Computed values

## trigonal tin monocarbide (P3m1, No. 156)
HSE06@PBE results
calculated minimum direct band gap: 1.396 eV

## spinel LiCr2O4
LDA results
maximum atom-resolved spin moment: 2.345 μ_B

## rhombohedral NiFe (R-3m, No. 166)
SevenNet-l3i5 (machine-learned potential) results
atomic volume: 11 A^3/atom
experimental value: NiFe (P4/mmm): volume = 11.49 Å³/atom (diffraction)

## CoCu (P-6m2)
PBEsol results
formation energy: 0.2 eV atom⁻¹

## TiS2 (P-3m1), +0.5% biaxial strain in the (0001) plane
PBE+D3(BJ) results
remark: without LO-TO splitting
top zone-centre optical mode: 379 cm⁻¹

## tetragonal Ba2NbTiO6 (P4/mmm, No. 123)
PBEsol results
lattice parameter a: 4.038 Å
unit-cell edge length c: 8.066 Å
density ρ: 6.458 g/cm^3
mean nearest-neighbour distance: 2.174 Å
shortest Ti–neighbor distance in the first coordination shell: 2.016 Å
maximum distance from Ti to its first-shell neighbors: 2.019 Å

## MgZn3O4 (Pmm2), -1% biaxial strain in the (001) plane
LAK results
calculated minimum direct band gap: 1.918 eV
experimental value: MgZn3O4 (alloy, P63mc): band gap = 3.83 eV (film, optical absorption)

## trigonal Mg2Zn2S3Se (P3m1, No. 156)
SevenNet-l3i5 (machine-learned potential) results
G_Hill: 20.45 GPa
E_VRH: 54.86 GPa
second-order elastic constant C11: 85.59 GPa
second-order elastic constant C12: 45.18 GPa
second-order elastic constant C13: 39.41 GPa
second-order elastic constant C33: 100.5 GPa

## SiBr4 (P21/c), +0.5% biaxial strain in the (100) plane
r2SCAN+D3(BJ) results
maximum distance from Si to its first-shell neighbors: 2.196 Å
strain along the (100) plane normal: -0.291 %

## TaNbO4 (Cmmm)
SevenNet-0 (machine-learned potential) results
lowest zone-center optical phonon frequency (negative if imaginary): 65.52 cm⁻¹

## rhombohedral YTlSSe (R3m, No. 160)
r2SCAN results
hole effective mass (harmonic mean over directions): 0.327 m₀

## SnSi5C4Ge2 (P3m1), +2.4% uniaxial strain along [1-100]
r2SCAN results
D(E) averaged from about 0.4 eV below to about 0.4 eV above EF: 0.136 states/eV per atom

## orthorhombic ditantalum pentoxide (Cmmm, No. 65), biaxial ε∥ = +1.6%, (001) plane
LDA results
remark: doubtful
strain energy per atom: 12.38 meV per atom

## monoclinic La4O3Te3 (P2/m, No. 10)
PBEsol results
density ρ: 6.576 g/cm^3
mean nearest-neighbour distance: 2.620 Å
lattice parameter a: 7.543 Å
unit-cell parameter b: 3.880 Å
unit-cell edge length c: 8.924 Å
interaxial angle β in the conventional cell: 107.5 degrees

## L12 TaIr3 (Pm-3m, No. 221)
WC results
D(E) averaged from about 0.2 eV below to about 0.2 eV above EF: 0.377 states/eV per atom
mean carrier speed at the Fermi energy: 5.911 10⁵ m/s

## BaCaPb2O6 (P4/mmm)
LDA results
formation energy: -1.9 eV atom⁻¹

## Na2CuSi2O6 (P21/c), on the lattice of Na2CuC2O6
PBE results
maximum atom-resolved spin moment: 0.569 μ_B

## Ti3Pd3GeSi2 (P-62m), -2.4% biaxial strain in the (0001) plane
r2SCAN results
strain along the (0001) plane normal: 2.552 %

## L10 iron palladium
PBEsol results
density ρ: 10.23 g/cm^3
mean nearest-neighbour distance: 2.644 Å
lattice parameter a: 2.665 Å
unit-cell edge length c: 3.709 Å
min. NN distance for Pd: 2.644 Å
experimental value: a = 2.73, c = 3.73 Å (L1_0, small primitive tetragonal cell)

## Bi2Cd (I4/mmm)
PBE+D3(BJ) results
density ρ: 10.53 g/cm^3
mean nearest-neighbour distance: 3.312 Å
lattice parameter a: 3.388 Å
unit-cell edge length c: 14.58 Å
average nearest-neighbor distance at the 8-coordinate Cd site: 3.312 Å

## orthorhombic ZrTiSi4 (F222, No. 22), under uniaxial strain of +3% in the [001] direction
PBE+SOC results
D(E) averaged from about 0.2 eV below to about 0.2 eV above EF: 0.369 states/eV per atom

## rhombohedral KNaI2 (R-3m, No. 166), biaxial ε∥ = +3%, (0001) plane
PET-MAD-S 1.6 (machine-learned potential) results
strain energy per atom: 4.805 meV per atom
mean in-plane stress (negative in compression): 0.654 GPa

## CoAg2Al3 (P3m1), spins ferromagnetic
BLYP results
remark: doubtful: it includes the strain energy of another functional's geometry
formation energy: 0.1 eV atom⁻¹

## orthorhombic MnFe2Co (Pmmm, No. 47), under uniaxial strain of -0.75% in the [100] direction
WC results
D(E) averaged from about 0.2 eV below to about 0.2 eV above EF: 0.938 states/eV per atom
mean carrier speed at the Fermi energy: 2.622 10⁵ m/s
spin polarization near EF: 56.16 %
maximum atom-resolved spin moment: 2.511 μ_B